When KGeAsCl2 in P-6m2 (at 3 GPa) is calculated with LAK, the average volume per atom is 26.8 Å3/atom.
We ran GGA-PBEsol on monoclinic ordered Si₀.₅Ge₂.₅P₄ in Pm and found that its average volume per atom is 22.2 Å3/atom.
When rhombohedral Sm₂Co₅Ga₂ in R-3m is calculated with GGA-PBE, the average volume per atom is 15.4 Å3/atom.
When 2H-MoTe₂ in P6₃/mmc is calculated with r2SCAN+rVV10, the average volume per atom is 25.8 Å3/atom. In experiments on MoTe2 (P63/mmc), the volume is 24.96 Å³/atom (diffraction).
We ran PET-MAD-S 1.6+D3(BJ) (machine-learned potential) on rhombohedral BaTiO₃ (+4.5% biaxial strain in the (0001) plane) and found that its average volume per atom is 13.9 Å3/atom. Measurements on unstrained BaTiO3 (R3m) find a volume of 12.84 Å³/atom (diffraction).
We ran GGA-PBE on AgAl3 in Cmmm (-0.8% uniaxial strain along [010]) and found that its average volume per atom is 16.7 Å3/atom.
We ran GGA-PBE on orthorhombic La₂InAl₂Sb in Imm2 (-1% biaxial strain in the (001) plane) and found that its average volume per atom is 26.9 Å3/atom.
When trigonal TaNbCN in P3m1 (-1.2% uniaxial strain along [0001]) is calculated with PET-OMat-S (machine-learned potential), the average volume per atom is 11.3 Å3/atom.